According to PBE, SnHfSi2O8 (Cmmm) has a lowest Γ-point phonon frequency excluding acoustic modes (imaginary reported as negative) of 87.95 1/cm.
At the PBE level, a sheet of Mo4Se7S (+1% biaxial strain in its plane) (remark: doubtful) shows an IP of 5.27 eV.
As measured, ZnCdSe2 (alloy, F-43m) has a band gap of 2.1 eV (experimental value quoted from Adachi's 2009 compilation). According to PBE, ZnCdSe2 (No. 160) has a theoretical electronic band gap of 0.61 eV.
At the PBEsol level, Bi3Ba4 (No. 220) (+0.75% (111) biaxial strain) shows an energy relative to the unstrained structure of 0.546 meV atom⁻¹ and an avg. in-plane stress (+ = tension) of 0.307 GPa.
At the r2SCAN+rVV10 level, MoWS4 (No. 51) shows a directional harmonic mean hole mass ⟨1/mh*⟩⁻¹ of 0.712 mₑ.
As measured, RbF (Fm-3m) has a band gap of 10.3 eV. At the PBE+D4 level, RbF (Fm-3m) shows a theoretical electronic band gap of 5.58 eV.
According to r²SCAN, CdNb (No. 51) has an atomic volume of 19.1 Å³/atom.
At the PBE level, Ni4Tb2HoGe4 (No. 71) shows an atomic volume of 16.9 Å³/atom.